rock-salt RbF (Fm-3m), (001) surface, 17.2 Å film by DFT (PBE) => ionization potential 5.68 eV
Ca3NAs (Pnma), (001) surface, 6.7 Å thick film by DFT (PBE) => ionization potential 1.40 eV
MoSi2-type AlAu2, (001) surface, 8.8 Å thick film by DFT (PBE) (remark: doubtful: it includes the strain energy of another functional's geometry) => γ_surf 1.01 J m⁻²
MgH2O2, Li at the Mg position (Li_Mg) in a sheet, 1 in every 7 substituted by r2SCAN meta-GGA => total spin magnetic moment of the cell 1 Bohr magnetons, max. atomic spin moment ms 0.099 Bohr magnetons
rhombohedral MoS2, 2D form, 1-layer-thick film by DFT-LDA => electron affinity χ 4.34 eV; vs observed: MoS2 (P63/mmc): electron affinity 4 eV
TiTaC2 (P4/mmm), (110) surface, 4.4 Å thick film by DFT (PBE) => workfunction 3.43 eV
Cs2GeCl6 (Fm-3m), (111) surface, 11.8 Å thick film by PET-OMat-S (machine-learned potential) => γ_surf 0.05 J m⁻²
GeSi8C3 (P3m1), neutral vacant Si site (Va_Si) (site 6 of 8), calculated in a cell of 36 atoms by DFT-LDA => mean density of states in a window of roughly ±0.4 eV centred on EF 0.181 states/eV per atom
AlGaS3 (Cm) by PBE+D3(BJ) => electron effective mass m* 0.55 m_0
SnZnAsP (Cc) by r2SCAN+rVV10 => calculated bandgap energy 0.80 eV
wurtzite CdTe (P6_3mc), (10-10) surface, 11.9 Å thick film by SevenNet-0 (machine-learned potential) => γ_surf 0.15 J m⁻²
InAs by PBE+D3 => V/N 29.4 Å^3/atom; vs observed: volume 27.79 Å³/atom (diffraction)